{"formula": "tetragonal NbTaAu5AgS8", "sg": "P-4m2", "xc": "PET-MAD-S 1.6 (machine-learned potential)", "mean atomic volume [Å³/atom]": 26}
{"formula": "Ta4Mo5", "sg": "P-3m1", "xc": "DFT-PBEsol", "lowest zone-centre optic mode frequency (negative when imaginary) [1/cm]": 110.5, "phonon-limited in-plane resistivity ρ_ab at 300 K [μΩ cm]": 4.379, "ρ_c (phonon-limited, 300 K) [μΩ cm]": 5.616, "electron-phonon coupling strength λ": 0.219, "electronic mean free path at T = 300 K [nm]": 18.70}
{"formula": "KHCl2", "sg": "R-3m", "xc": "DFT-PBEsol", "lowest zone-centre optic mode frequency (negative when imaginary) [1/cm]": 86.22, "mean clamped-ion dielectric constant": 2.155, "zero-frequency electronic refractive index (directional average)": 1.468, "refractive index difference n_e − n_o": 0.189}
{"formula": "tetragonal NiCo2Nb", "sg": "P4/mmm", "xc": "PBEsol+DMFT", "highest long-lived on-site d-electron moment in the paramagnetic (PM) phase [Bohr magnetons]": 0.268, "largest instantaneous d-shell moment m_inst [Bohr magnetons]": 1.732, "QP mass enhancement": 1.560}
{"formula": "cubic CoRuMo6", "sg": "Pm-3", "case": "on the lattice of V6RuCo", "xc": "DFT-HSE06", "calculated E_gap [eV]": 0.0}
{"formula": "trigonal PdCo5", "sg": "P-3m1", "case": "at 10 GPa", "xc": "DFT-PBEsol", "mean atomic volume [Å³/atom]": 11}
{"formula": "cubic SnAu4Mg", "sg": "F-43m", "xc": "DFT-PBEsol", "mean density of states in a window of roughly ±0.2 eV centred on E_F [states/eV per atom]": 0.348, "polycrystalline shear modulus in the Voigt-Reuss-Hill approximation [GPa]": 23.73, "E_Hill [GPa]": 66.67, "elastic constant C11 [GPa]": 133.5, "elastic constant C12 [GPa]": 108.2, "elastic constant C44 [GPa]": 36.17}
{"formula": "rhombohedral molybdenum(III) oxide", "sg": "R-3c", "case": "+1.5% uniaxial strain along [11-20]", "xc": "HSE12s", "calculated E_gap [eV]": 0.0}
{"formula": "monoclinic Zn3SSe2", "sg": "Cc", "xc": "r2SCAN+D4", "remark": "doubtful: it includes the strain energy of another functional's geometry", "enthalpy of formation [eV/atom]": -0.9}
{"formula": "orthorhombic PtMo3Nb4", "sg": "Pmmm", "xc": "DFT-PBEsol", "Debye temperature Θ_D from the average sound velocity [K]": 375.2}
{"formula": "monoclinic InTlNa2Br4", "sg": "P2/m", "case": "-3% uniaxial strain along [100]", "xc": "DFT-PBEsol", "mean atomic volume [Å³/atom]": 30}
{"formula": "B19 VPt", "sg": "Pmma", "case": "+4.5% uniaxial strain along [001], other dimensions held", "xc": "MEAM (force field)", "energy relative to the unstrained structure [meV atom⁻¹]": 29.05, "uniaxial stress (tension positive) [GPa]": 12.43}
{"formula": "monoclinic Au2RbCsBr2F4", "sg": "Cm", "xc": "DFT-PBEsol", "remark": "without LO-TO splitting", "highest-frequency Γ mode without LO–TO splitting [1/cm]": 579}
{"formula": "orthorhombic ReWTeSe3", "sg": "Pmn21", "xc": "rVV10", "bulk modulus B_0 [GPa]": 44}
{"formula": "rhombohedral ZnRh2Ba2", "sg": "R-3m", "case": "-0.8% biaxial strain in the (0001) plane", "xc": "TASK", "mean density of states in a window of roughly ±0.2 eV centred on E_F [states/eV per atom]": 0.509}
{"formula": "Sn2GePb7", "sg": "R3m", "xc": "vdW-DF2", "mean density of states in a window of roughly ±0.2 eV centred on E_F [states/eV per atom]": 0.246}
{"formula": "rhombohedral Sn2NaAgBr6", "sg": "R3", "xc": "DFT-PBEsol", "remark": "without LO-TO splitting", "highest-frequency Γ mode without LO–TO splitting [1/cm]": 159}
{"formula": "rhombohedral Sn2HfS3Se3", "sg": "R3", "xc": "r2SCAN+D3(BJ)", "lowest zone-centre optic mode frequency (negative when imaginary) [1/cm]": 60.11}
{"formula": "rhombohedral GaYN2", "sg": "R3m", "xc": "r2SCAN+SOC", "average electron effective mass [m_0]": 0.20}
{"formula": "orthorhombic strontium orthogermanate", "sg": "Ama2", "case": "-1% biaxial strain in the (010) plane", "xc": "DFT-PBEsol", "energy relative to the unstrained structure [meV atom⁻¹]": 0.952, "mean in-plane stress (negative in compression) [GPa]": -1.000}
{"formula": "orthorhombic Y4PSb3", "sg": "Cmmm", "case": "on the lattice of Sc4PSb3", "xc": "DFT-PBEsol", "mean density of states in a window of roughly ±0.2 eV centred on E_F [states/eV per atom]": 0.158}
{"formula": "Ta2Se", "sg": "P4/nmm", "xc": "HSE06+D3(BJ)", "mean density of states in a window of roughly ±0.2 eV centred on E_F [states/eV per atom]": 0.401}
{"formula": "orthorhombic Mo4NbSi", "sg": "Amm2", "xc": "DFT-PBEsol", "lowest zone-centre optic mode frequency (negative when imaginary) [1/cm]": 100.7}
{"formula": "rhombohedral Zr3Te2Se", "sg": "R32", "xc": "DFT-r2SCAN", "highest Gamma-point phonon wavenumber of the calculated cell [1/cm]": 230.3, "mixing enthalpy with respect to P-6m2 ZrTe and P-6m2 ZrSe [meV atom⁻¹]": 44.26}
{"formula": "orthorhombic RhV", "sg": "Cmmm", "xc": "SevenNet-l3i5 (machine-learned potential)", "lowest zone-centre optic mode frequency (negative when imaginary) [1/cm]": 80.26}
{"formula": "trigonal NaKCsSb", "sg": "P-3m1", "case": "-4.5% uniaxial strain along [11-20], other dimensions held", "xc": "PET-OMat-S (machine-learned potential)", "remark": "without LO-TO splitting", "highest-frequency Γ mode without LO–TO splitting [1/cm]": 164}
{"formula": "RhNi3Zn4", "sg": "P4/mmm", "xc": "DFT-HSE06", "mean density of states in a window of roughly ±0.2 eV centred on E_F [states/eV per atom]": 0.190, "polycrystalline shear modulus in the Voigt-Reuss-Hill approximation [GPa]": 76.51, "E_Hill [GPa]": 198.2, "elastic constant C11 [GPa]": 288.9, "elastic constant C12 [GPa]": 63.36, "elastic constant C13 [GPa]": 129.3}
{"formula": "monoclinic AgNCO", "sg": "P21/m", "experiment": "volume = 14.89 Å³/atom (diffraction)", "xc": "rVV10", "mean atomic volume [Å³/atom]": 15}
{"formula": "tetragonal CoErSi", "sg": "P4/nmm", "xc": "DFT-PBEsol", "mean atomic volume [Å³/atom]": 17}
{"formula": "CaTiO3", "sg": "R3c", "experiment": "CaTiO3 (Pnma): volume = 11.18 Å³/atom (diffraction)", "xc": "DFT-PBEsol", "mean atomic volume [Å³/atom]": 11}
{"formula": "Rb2TiCl2I4", "sg": "C2/m", "xc": "DFT-r2SCAN", "⟨d⟩ from the Ti site to its 2 NNs [Å]": 2.310}
{"formula": "rhombohedral ZnHg3STe3", "sg": "R3m", "case": "+2.4% biaxial strain in the (11-20) plane", "xc": "Stillinger-Weber (force field)", "energy relative to the unstrained structure [meV atom⁻¹]": 7.917, "mean in-plane stress (negative in compression) [GPa]": 1.762}